DFT results

Al₂GaInSb₄ in #82 was studied in r2SCAN meta-GGA, where its volume equals 30.6 Å3/atom.

SnInSb in #186 was studied in r2SCAN meta-GGA, where its formation energy from the elements equals 0.00 eV/atom.

Within DFT (PBEsol), Hg5SSe4 in I-4m2 is found to have a Voigt–Reuss–Hill shear modulus of 14.35 GPa, a Hill Young's modulus EH of 39.48 GPa, an elastic constant C11 of 78.94 GPa, an elastic constant C12 of 33.53 GPa, an elastic constant C13 of 47.77 GPa and an elastic constant C33 of 61.59 GPa.

pyrochlore lutetium titanate in #227 (under 1.5 GPa) was studied in HSE06 hybrid DFT, where its calculated lowest direct band-gap energy E_dir equals 4.364 eV.

TiP₂O₆F₂ in #164 was studied in rVV10 (remark: doubtful), where its directionally averaged hole effective mass (harmonic mean) equals 1.970 m_e.

zinc metasilicate in #221 was studied in DFT-LDA (remark: without LO-TO splitting), where its top zone-centre optical mode equals 876 cm⁻¹.

Nb₂ZnB₆ in #191 was studied in BEEF-vdW, where its DOS near EF (about ±0.2 eV) equals 0.200 states/eV per atom.

Hf2TiN2 in R-3m (on the lattice of Hf2ZrN2) was studied in r2SCAN+rVV10, where its calculated bandgap energy equals 0.00 eV.

ZrCaN₂ in #166 (under 4 GPa) was studied in r2SCAN meta-GGA (remark: without LO-TO splitting), where its top zone-centre optical mode equals 630 cm⁻¹.

Within PET-MAD-S 1.6 (machine-learned potential), TeSe₂ in #65 (remark: doubtful: it includes the strain energy of another functional's geometry) is found to have a formation energy from the elements of 0.06 eV/atom.

Within PET-OMat-S (machine-learned potential), Ga₄NPSbAs in #82 (remark: without LO-TO splitting) is found to have a top zone-centre optical mode of 499 cm⁻¹.

Within r2SCAN meta-GGA, Al2B3N4P in Imm2 is found to have a cell length a of 2.898 Å, a cell length b of 2.905 Å, a unit cell dimension c of 20.86 Å, a density ρ of 3.279 g cm⁻³ and a mean nearest-neighbor separation of 1.753 Å.

Within r2SCAN+rVV10, ZnInScSe₃ in #63 is found to have a directionally averaged hole effective mass (harmonic mean) of 0.984 m_e.

Within SevenNet-0 (machine-learned potential), Ba2InSbO6 in Fm-3m is found to have a lowest Γ-point phonon frequency excluding acoustic modes (imaginary reported as negative) of 21.29 cm⁻¹.

Within PET-OMat-S (machine-learned potential), TaPd2P2 in P-3m1 is found to have a formation energy from the elements of -0.46 eV/atom.

Au₂RbCsCl₂F₄ in #8 was studied in HSE06 hybrid DFT (remark: doubtful: it includes the strain energy of another functional's geometry), where its formation energy from the elements equals -1.58 eV/atom.

Ra2SrHf2O7 in I4/mmm was studied in MS2 (remark: doubtful: it includes the strain energy of another functional's geometry), where its formation energy from the elements equals -3.36 eV/atom.

BiAlMg₂O₆ in #146 was studied in r2SCAN0, where its calculated bandgap energy equals 4.06 eV.

AuSnAs in P3m1 was studied in HSE12s, where its volume equals 21.7 Å3/atom.

Within MACE-MPA-0 (machine-learned potential), sodium nitride in #221 is found to have a volume of 26.9 Å3/atom. When Na3N (Pm-3m) is measured, the volume is 26.37 Å³/atom (293 K, diffraction).

SiGe in #44 was studied in LC-ωPBE, where its calculated bandgap energy equals 4.82 eV. As measured, Si0.5Ge0.5 (alloy, amorphous) has an optical gap of 1.43 eV (film, hydrogenated a-Si,Ge:H, about 50 at.% Ge, magnetron sputtered, Tauc plot).

SnVTa in #74 was studied in MACE-MPA-0 (machine-learned potential), where its Voigt–Reuss–Hill shear modulus equals 69.00 GPa, its Hill Young's modulus EH equals 183.3 GPa, its Poisson's ratio from the Hill-averaged bulk and shear moduli equals 0.328, its longitudinal wave velocity of the polycrystalline aggregate equals 4.966 km/s, its vt (polycrystal) equals 2.512 km/s and its Debye temperature from elastic constants equals 321.4 K.

CsVTeSe2 in P-1 was studied in DFT-LDA, where its volume equals 29.8 Å3/atom.

AlGa₂PAs₂ in #156 was studied in DFT (PBEsol) (remark: doubtful), where its direction-averaged optical dielectric constant equals 11.67, its mean κ_lat (T = 300 K) equals 30.96 W m⁻¹ K⁻¹, its lattice thermal conductivity perpendicular to the c axis at 300 K equals 33.79 W m⁻¹ K⁻¹, its c-axis phonon thermal conductivity κph at T = 300 K equals 25.30 W m⁻¹ K⁻¹, its Tr(κL)/3 at 300 K with zero isotopic mass variance equals 31.40 W m⁻¹ K⁻¹ and its directionally averaged long-wavelength refractive index equals 3.416.

Within DFT (PBEsol), KBC in P-6m2 is found to have an elastic constant C44 of 47.93 GPa, a Poisson's ratio from the Hill-averaged bulk and shear moduli of 0.188, a longitudinal wave velocity of the polycrystalline aggregate of 9.240 km/s, a vt (polycrystal) of 5.727 km/s and a Debye temperature from elastic constants of 836.0 K.

GaPSSe3 in P1 (+0.5% biaxial strain in the (001) plane) was studied in HSE06 hybrid DFT, where its calculated lowest direct band-gap energy E_dir equals 2.945 eV.

Within DFT (PBEsol), AuRh₂Mg₃ in #65 is found to have a calculated bandgap energy of 0.00 eV.

Ga₃SbNAs₃ in #25 was studied in r2SCAN meta-GGA, where its lowest Γ-point phonon frequency excluding acoustic modes (imaginary reported as negative) equals -40.28 cm⁻¹.

AlGa₂BAs₄ in #156 was studied in PET-OMat-S (machine-learned potential) (remark: without LO-TO splitting), where its top zone-centre optical mode equals 587 cm⁻¹.

Within HSE06 hybrid DFT, Co₂LaB₂ in #139 (under 3 GPa) is found to have a DOS near EF (about ±0.2 eV) of 0.272 states/eV per atom.

BiSbIn2S6 in Pm was studied in r2SCAN meta-GGA, where its direction-averaged optical dielectric constant equals 9.108 and its directionally averaged long-wavelength refractive index equals 3.018.

In₂Al₂ZnCdO₈ in #8 was studied in DFT (PBEsol), where its bulk modulus K equals 159 GPa.